Simulation summary

When Ca5Ge2N6 [C2/m] is calculated with HSE06, the calculated minimum direct energy gap is 3.39 eV.
As measured, CdP2 (P43212) has a band gap of 2.02 eV (single crystal, 293 K). We ran HSE06 on β-CdP2 [P43212, no. 96] and found that its calculated minimum direct energy gap is 2.30 eV.
As measured, BaNbO2N (alloy, Pm-3m) has a band gap of 1.79 eV (diffuse reflectance). We ran r2SCANh on BaNbO2N [P31] and found that its calculated minimum direct energy gap is 3.05 eV, its calculated band gap with SOC is 2.82 eV, its density is 6.49 g/cm3 and its formation energy with respect to competing phases is -48 meV/atom.
When cubic ordered ZnSe0.25S0.75 [P-43m, no. 215] is calculated with HSE06, the calculated minimum direct energy gap is 2.95 eV, the calculated band gap with SOC is 2.89 eV, the density is 4.37 g/cm3 and the formation energy with respect to competing phases is 8 meV/atom.
When monoclinic Sr2InIrO6 [C2/m, no. 12] is calculated with HSE06, the calculated minimum direct energy gap is 1.42 eV.
When orthorhombic LuBiS3 [Pnma, no. 62] is calculated with r2SCANh, the calculated minimum direct energy gap is 3.07 eV, the calculated band gap with SOC is 2.31 eV, the density is 6.59 g/cm3 and the formation energy with respect to competing phases is 23 meV/atom.
We ran HSE06 on orthorhombic HgCd2SeS2 [Cmc21, no. 36] and found that its calculated minimum direct energy gap is 1.39 eV.
We ran HSE06 on ZnSiS3 [C2221] and found that its calculated minimum direct energy gap is 4.41 eV.
We ran HSE06 on trigonal Mg3Ge2Te6 [P-31c, no. 163] and found that its calculated minimum direct energy gap is 1.64 eV, its density is 4.96 g/cm3 and its formation energy with respect to competing phases is 6 meV/atom.
When cubic CsUO3 [Pm-3m, no. 221] is calculated with HSE06, the calculated minimum direct energy gap is 3.72 eV.
When monoclinic ordered NaGa0.5Al0.5Sn2 [P21, no. 4] is calculated with HSE06, the calculated minimum direct energy gap is 1.06 eV.
When monoclinic AlNOF4 [P21, no. 4] is calculated with HSE06, the calculated minimum direct energy gap is 4.98 eV.